Formula & Symmetry & Case & Functional & Remark & Result & observed \\
\hline
Al2NP & Pmc21 & - & SevenNet-l3i5+D3(BJ) (machine-learned potential) & - & E$_{form}$ -0.90 eV per atom & - \\
K2CdSnS4 & C2 & +1.6% uniaxial strain along [010] & PBEsol & - & atomic volume 28.1 Å3/atom & - \\
monoclinic Au$_5$Pd$_3$Pt$_4$ & No. 8 & - & r2SCAN-L & - & atomic volume 16.5 Å3/atom & - \\
cubic GaPtV$_6$ & No. 200 & - & PET-OMat-S (machine-learned potential) & without LO-TO splitting & maximum zone-center phonon frequency (no LO-TO splitting) 299 cm^-1 & - \\
Yb4Ag3PtSb4 & P-43m & - & LAK & doubtful: it includes the strain energy of another functional's geometry & E$_{form}$ -0.81 eV per atom & - \\
rhombohedral In$_5$NP$_2$As$_2$ & No. 160 & at 4 GPa & PET-MAD-S 1.6+D3(BJ) (machine-learned potential) & - & atomic volume 23.0 Å3/atom & - \\
hexagonal Zr$_2$Hf & No. 191 & -1.5% biaxial strain in the (0001) plane & TM & - & atomic volume 21.8 Å3/atom & - \\
tetragonal Hf$_3$Se$_2$ & No. 139 & +1.5% uniaxial strain along [110], other dimensions held & r2SCAN-L & - & density of states N(E) averaged over approximately E$_F$ ± 0.2 eV 0.314 states/eV per atom & - \\
monoclinic TaYO$_4$ & No. 12 & - & PBEsol & - & Voigt–Reuss–Hill shear modulus 38.86 GPa; VRH-averaged elastic modulus E 107.7 GPa; Poisson's ratio ν$_H$ in the Hill approximation 0.386; polycrystalline longitudinal sound velocity 5.847 km s⁻¹; transverse sound velocity v$_t$ of the polycrystalline aggregate 2.519 km s⁻¹ & TaYO4 (P2/c): Young's modulus = 182 GPa (film, nanoindentation) \\
tetragonal Ba$_2$SbBr & No. 123 & - & r²SCAN & - & minimum optical phonon frequency ω$_{min}$ at the Γ point (imaginary modes negative) 34.88 cm^-1 & - \\
cubic NiCu$_3$Ru$_4$P$_4$ & No. 215 & on the lattice of Ru4NiPd3P4 & PBEsol & without LO-TO splitting & maximum zone-center phonon frequency (no LO-TO splitting) 388 cm^-1 & - \\
hexagonal CoGe$_2$Al$_6$ & No. 189 & - & SevenNet-0 (machine-learned potential) & - & E$_{form}$ -0.19 eV per atom & - \\
rhombohedral AlIn$_2$ScN$_4$ & No. 166 & - & PBEsol & - & CBM effective mass 0.49 m₀ & - \\
scheelite-type MoCaO$_4$ & No. 88 & - & evGW0@r2SCAN & - & calculated band-gap energy 5.88 eV & band gap = 3.79 eV (tetragonal scheelite, powder, UV-vis diffuse reflectance) \\
LiSr2PO & P4/mmm & - & SG4 & - & c$_{44}$ 42.90 GPa; Poisson's ratio ν$_H$ in the Hill approximation 0.196; polycrystalline longitudinal sound velocity 5.618 km s⁻¹; transverse sound velocity v$_t$ of the polycrystalline aggregate 3.455 km s⁻¹; θ$_D$ from the mean sound velocity 418.4 K & - \\
CaSr3S4 & P4/mmm & +3% biaxial strain in the (100) plane, other dimensions held & r²SCAN & without LO-TO splitting & maximum zone-center phonon frequency (no LO-TO splitting) 261 cm^-1 & - \\
orthorhombic RhCoCs$_2$S$_4$ & No. 44 & - & HSE06 & doubtful: the cell and its end members may not have kept one structure & CsCoS$_2$–CsRhS$_2$ mixing energy (Immm endmembers as reference) 35.75 meV/atom & - \\
MnCrAlB2 & C2/m & - & LDA & - & density of states N(E) averaged over approximately E$_F$ ± 0.4 eV 0.487 states/eV per atom & - \\
rhombohedral Ca$_2$BN$_2$Cl & No. 166 & - & MS-B86bl & - & atomic volume 18.5 Å3/atom & Ca2BN2Cl (Pnma): volume = 16.94 Å³/atom (diffraction) \\
trigonal K$_2$CsI$_3$ & No. 164 & - & PET-MAD-S 1.6+D3(BJ) (machine-learned potential) & without LO-TO splitting & maximum zone-center phonon frequency (no LO-TO splitting) 128 cm^-1 & - \\
cubic TaTi$_2$Ge & No. 225 & - & PBEsol+DMFT & - & largest long-lived d-shell local moment in the paramagnetic state 0.096 μ_B; max. instantaneous d moment 1.623 μ_B; mass enhancement m*/m 1.123 & - \\
tetragonal GaPt$_4$Si & No. 123 & - & HSE06 & - & bulk elastic modulus 212 GPa & - \\
rhombohedral GaMg$_3$La$_4$ & No. 166 & at 3 GPa & PBEsol & without LO-TO splitting & maximum zone-center phonon frequency (no LO-TO splitting) 227 cm^-1 & - \\
chalcopyrite GaCuSe$_2$ & - & +0.8% uniaxial strain along [100] & PBEsol & doubtful: the gap is so narrow that the bands may be crossed or inverted & calculated band-gap energy 0.11 eV & unstrained GaCuSe2 (I-42d): band gap = 1.6 eV \\
monoclinic BiIn$_2$LaTe$_4$ & No. 10 & +3.6% biaxial strain in the (001) plane & HISS & doubtful: the gap is so narrow that the bands may be crossed or inverted & calculated lowest direct bandgap 0.898 eV & - \\
rhombohedral PtN$_2$O$_2$ & No. 166 & +1.5% biaxial strain in the (0001) plane & LDA & doubtful: it relaxed to a cell whose proportions differ from the given one's by over 8% & energy difference ΔE with respect to the unstrained lattice 4.649 meV/atom; average in-plane normal stress (+ tensile, − compressive) 4.012 GPa & - \\
cubic Ni$_6$BSn$_2$ & No. 225 & - & HSE12 & - & density of states N(E) averaged over approximately E$_F$ ± 0.2 eV 0.331 states/eV per atom & - \\
trigonal Ti$_2$Ge$_3$C$_5$ & No. 156 & - & LDA & doubtful: it includes the strain energy of another functional's geometry & E$_{form}$ 0.22 eV per atom & - \\
orthorhombic Ra$_2$SO & No. 44 & - & r2SCAN+D4 & - & E$_{form}$ -2.33 eV per atom & - \\
tetragonal Al$_2$GaAs$_2$Sb & No. 119 & - & PBEsol & - & directionally averaged hole effective mass (harmonic mean) 0.154 m₀; Voigt–Reuss–Hill shear modulus 35.84 GPa; VRH-averaged elastic modulus E 90.52 GPa; c$_{11}$ 118.6 GPa; c$_{12}$ 24.74 GPa & - \\
orthorhombic GaSc$_2$P & No. 63 & -1% biaxial strain in the (001) plane & r²SCAN & - & minimum optical phonon frequency ω$_{min}$ at the Γ point (imaginary modes negative) 83.77 cm^-1 & - \\
rhombohedral Cd$_4$HgSSe$_4$ & No. 160 & - & PBEsol & - & minimum optical phonon frequency ω$_{min}$ at the Γ point (imaginary modes negative) 20.13 cm^-1 & - \\